Calculated properties

r2SCAN+rVV10 gives Sn2WS4Se2 in C2/m a density of states within about 0.2 eV of the Fermi level of 0.486 states/eV per atom. WC gives Rb2SrCdP2 in P-4m2 a calculated band gap of 0.68 eV. DFT-PBEsol gives RhMoSr2O6 in R-3 a formation energy of -2.23 eV/atom. DFT (LDA) predicts that AlInSb2 in Cm (remark: doubtful: it includes the strain energy of another functional's geometry) has a formation energy of 0.02 eV/atom. PET-OMAD-S+D3(BJ) (machine-learned potential) predicts that dry ice (carbon dioxide) (at 0.5 GPa) has a volume of 13.7 Å³/atom. As measured, CO2 (Pa-3) at ambient pressure has a volume of 14.82 Å³/atom (150 K, diffraction). r2SCAN+D3(BJ) gives 1T-NbS2 in P-3m1 a volume of 19.2 Å³/atom. MACE-MPA-0 (machine-learned potential) predicts that Cu5Au2Al in I4/mmm (on the lattice of Cu5Zn2Al) has an elastic constant C44 of 84.86 GPa, a Poisson's ratio (Hill average) of 0.367, a longitudinal speed of sound in a polycrystal of 4.825 km/s, a transverse speed of sound in a polycrystal of 2.209 km/s and an elastic Debye temperature of 317.4 K. BEEF-vdW predicts that NiCuPt4W2 in P4/nmm has a density of states within about 0.4 eV of the Fermi level of 0.690 states/eV per atom.